Computed values

Q: What does DFT-r2SCAN give for orthorhombic TiSi3C4 (Amm2, #38)?
A: The longest Si–neighbour distance in the first coordination sphere is 1.937 angstrom.

Q: What does DFT-r2SCAN give for rhombohedral LuZnPO (R-3m, #166) (at the lattice parameters of LaZnPO)?
A: The lowest Γ-point phonon frequency excluding acoustic modes (imaginary reported as negative) is 55.23 1/cm.

Q: What does DFT-r2SCAN give for orthorhombic ordered Sc0.4In0.6N (Imm2, #44) (remark: doubtful)?
A: The harmonic mean of the directional hole effective masses is 0.718 m_0.

Task: estimate the r2SCAN+D3(BJ) result for Se (C2221).
Answer: atomic volume 29.4 Å³/atom
As measured, Se (P21/c) has a volume of 30.28 Å³/atom (diffraction).